Computed values

We ran r²SCAN+rVV10 on tetragonal CoPb$_{31}$Se$_{32}$ (space group P4/mmm) and found that its net magnetic moment μ is 0.00 μB/atom. We ran HSE06 on La2SnO5 (space group Pnma) and found that its theoretical band-gap energy is 4.62 eV. We ran r2SCAN on cubic In$_{2}$Mn$_{2}$O$_{7}$ (space group Fd$\bar{3}$m) and found that its volume per atom is 10.4 Å^3/atom. We ran r2SCAN on orthorhombic RhNiGe$_{2}$ (space group Pmc2$_{1}$) and found that its theoretical band-gap energy is 0.00 eV. We ran the study of doping limits (r²SCAN+rVV10, against HSE06's band edges) on tetragonal Zn$_{5}$TeSe$_{4}$ (space group I$\bar{4}$m2) and found that its n-type doping limit (E$_{CBM}$ − E$_{F}$) is 0.05 eV and its p-type dopability limit above the valence band edge is -0.46 eV. When triclinic CNS$_{2}$F$_{5}$ (space group P$\bar{1}$) is calculated with r²SCAN+rVV10, the bulk modulus B$_{0}$ is 11 GPa. We ran r2SCAN on monoclinic Sc$_{3}$AsTe$_{2}$ (space group C2/m) and found that its particle elongation (Gibbs–Wulff construction) is 1.01, its flatness of the equilibrium crystal shape is 1.001, its fraction of the Wulff shape covered by the predominant {hkl} family is 67 %, its ⟨γ⟩_Wulff is 0.50 J/m², its E$_{form}$ (5 nm NP) is -1.327 eV per atom and its sphericity of the Wulff shape is 0.81. When K2Cd3GeP4 (space group P-3m1) is calculated with r2SCAN, the volume per atom is 24.9 Å^3/atom. We ran r2SCAN on MnPd3Cu4 (space group Pmm2) and found that its rigidity modulus is 51 GPa and its modulus of elasticity in tension is 137 GPa. When tetragonal CoCs$_{3}$Br$_{5}$ (space group I4/mcm) is calculated with r²SCAN+rVV10, the rigidity modulus is 8 GPa and the modulus of elasticity in tension is 21 GPa. When orthorhombic Ag$_{3}$AsS$_{4}$ (space group Pmn2$_{1}$) is calculated with DD-RSH-CAM with spin-orbit coupling, the theoretical DD-RSH-CAM minimum direct gap minus fundamental gap is 0.04 eV. When orthorhombic FeLa$_{2}$C (space group Immm) is calculated with r2SCAN, the bulk modulus B$_{0}$ is 43 GPa. We ran r²SCAN+rVV10 on tetragonal CaGeN$_{2}$ (space group I$\bar{4}$2d) and found that its net magnetic moment μ is 0.00 μB/atom. When Sr2Si (Pnma) is measured, the volume is 33.35 Å³/atom (diffraction). We ran r²SCAN+rVV10 on cubic Sr$_{2}$Si and found that its volume per atom is 36.6 Å^3/atom. We ran r2SCAN on Sc3Fe8Al (space group P3m1) (elements: metals) and found that its lowest E$_{f}$ (antisite pair) is 0.57 eV. We ran r2SCAN on MoAl6 (space group Cmcm) and found that its net magnetic moment μ is 0.00 μB/atom. When monoclinic AgAsO$_{3}$ (space group C2/c) is calculated with r2SCAN, the heat of formation is -0.95 eV per atom. We ran r²SCAN+rVV10 on YCuTeSe (space group P21/c) and found that its heat of formation is -1.27 eV per atom. We ran r2SCAN on the (114) facet of tetragonal InAc$_{2}$Te (space group P4/mmm) and found that its work function Φ is 2.98 eV. We ran r²SCAN+rVV10 on rhombohedral PtPdTe$_{3}$ (space group R$\bar{3}$m) and found that its volume per atom is 23.8 Å^3/atom. When triclinic AlGa$_{7}$O$_{12}$ (space group P$\bar{1}$) is calculated with r²SCAN+rVV10, the volume per atom is 10.2 Å^3/atom. We ran r2SCAN on the (02$\bar{2}$1) facet of trigonal Sr$_{3}$LaMg$_{8}$P$_{8}$O$_{32}$ (space group P3) (remark: may be polar) and found that its specific surface energy is 0.55 J/m². We ran HSE06 with spin-orbit coupling where it matters, averaged at 300 K, over all directions on tetragonal AlInCu$_{2}$Se$_{4}$ (space group I$\bar{4}$) and found that its avg. m$_{h}$* at the HSE06 level is 0.95 m_0. We ran HSE06 on SrCdO2 (space group R-3m) and found that its theoretical band-gap energy is 3.22 eV. We ran r2SCAN on orthorhombic Pt$_{3}$Te$_{2}$ (space group Cmcm) and found that its ρ$_{calc}$ is 13.99 g cm⁻³, its E$_{compound}$ − E$_{competing}$ phases is 238 meV/atom, its atomization energy per atom is 4.38 eV per atom and its N(E$_{F}$) is 0.44 per eV per atom. When monoclinic Ni$_{8}$Co$_{4}$Fe (space group C2/m) is calculated with r²SCAN, with faces that a learned potential relaxed and DFT didn't, the nanoparticle formation energy ΔE$_{f}$ at a size of 5 nm, using slab models relaxed only with a machine-learned interatomic potential is 0.200 eV per atom. When rhombohedral In$_{4}$CdP$_{4}$S (space group R3m) is calculated with r²SCAN+rVV10, the bulk modulus B$_{0}$ is 69 GPa. When MgNi4O8 (space group R3m) is calculated with r²SCAN+U, the heat of formation is -1.13 eV per atom. We ran HSE06 on tetragonal ZnYAsO (space group P4/nmm) and found that its heat of formation is -1.96 eV per atom. We ran HSE06 on In2WO6 (space group P212121) and found that its volume per atom is 12.3 Å^3/atom. We ran r2SCAN on triclinic Ca$_{12}$SO$_{11}$F$_{12}$ (space group P1) and found that its rigidity modulus is 39 GPa and its modulus of elasticity in tension is 102 GPa. We ran r2SCAN on the (001) facet of tetragonal AlCdZr$_{2}$ (space group P4/mmm) and found that its specific surface energy is 1.76 J/m².